DFT results

formula; space group; case; functional; remark; result; expt.
L12 Pd3Ti; -; (111) facet; r2SCAN; -; work function φ 4.96 eV; -
BiNaTe2; R-3m; -; r2SCAN+rVV10; -; magnetic moment 0.00 μB per atom; -
In2PtSr; Cmcm; -; r2SCAN; -; bulk modulus B 60 GPa; -
ZnCa5O6; C2/m; (20-1) facet; r2SCAN+rVV10; -; surface energy 0.91 J/m^2; -
Ru7Mn2; P-3m1; -; r2SCAN; -; "largest atomic magnetic moment 3.02 μB; Js 0.35 T; absolute spin polarisation at the Fermi level 20 %; ferromagnetic stabilization energy relative to the lowest competing magnetic order 12 meV per magnetic atom"; -
Zr2Ni2GaSb; I-42d; -; r2SCAN+rVV10; -; magnetic moment 0.00 μB per atom; -
Cd2Si2AsP3; C2; (30-1) facet, slab: large; the study of adsorption in HSE06+D4 (starting from r2SCAN's structures); -; HSE06-D4 adsorption energy of CO -0.47 eV; -
BaB2Se6; Cmce; -; r2SCAN, without spin-orbit coupling, over all directions; -; me* 1.43 mₑ; -
Ti2GaC MAX phase; P63/mmc; -; r2SCAN; -; volume 13.6 Å3/atom; -
pretulite (scandium(III) phosphate); -; (310) facet; r2SCAN; -; surface energy 0.92 J/m^2; -
SnCdCu2Te3Se; Cm; -; HSE06; -; calculated Eg^dir 0.65 eV; -
Cu2GeTeS2; Imm2; -; r2SCAN+rVV10; -; bulk modulus B 75 GPa; -
Sn3Sr5; I4/mcm; -; PBEsol; -; "elastic shear modulus 19 GPa; elastic modulus 47 GPa"; -
Zn2NiBa; Cmcm; -; the RPA on formation and cohesion (on r2SCAN's orbitals); -; "compound formation energy from RPA total energies -0.21 eV/atom; RPA atomization energy per atom 2.27 eV/atom"; -
Hf2Y2N3; R-3m; -; r2SCAN; -; ΔHf -1.59 eV/atom; -
iron arsenide sulfide (FeAsS); P21/c; (001) facet; r2SCAN+rVV10; about 0.4 eV more on a face of like energy; "electron affinity at the semilocal level 4.45 eV; ionization potential (semilocal DFT) 5.29 eV"; -
AuBi2NdO4; P4/mmm; -; r2SCAN; -; volume 17.6 Å3/atom; -
CdPrRbTe3; Cmcm; -; r2SCAN+rVV10; -; ΔHf -1.29 eV/atom; -
antipolar orthorhombic zirconium(IV) oxide; -; -; r2SCAN; -; volume 11.3 Å3/atom; ZrO2 (P21/c): volume 11.74 Å³/atom (diffraction)
VOsTe3; P21/m; -; r2SCAN+rVV10; -; volume 25.6 Å3/atom; -
A15 Nb3Te; -; -; PBEsol; -; volume 17.8 Å3/atom; -
Mo5Ta4Hf; R-3m; -; r2SCAN; -; "theoretical density 13.58 g/cm3; signed distance to the hull of all other phases (positive above) 44 meV/atom; cohesive energy 6.77 eV/atom; density of states at the Fermi level 0.90 per eV per atom"; -
Ca3Al2O6; I4/mmm; (100) surface; r2SCAN+rVV10; -; surface energy 1.29 J/m^2; -
NbTi2O5; C2/m; (110) facet; r2SCAN; -; surface energy 1.09 J/m^2; -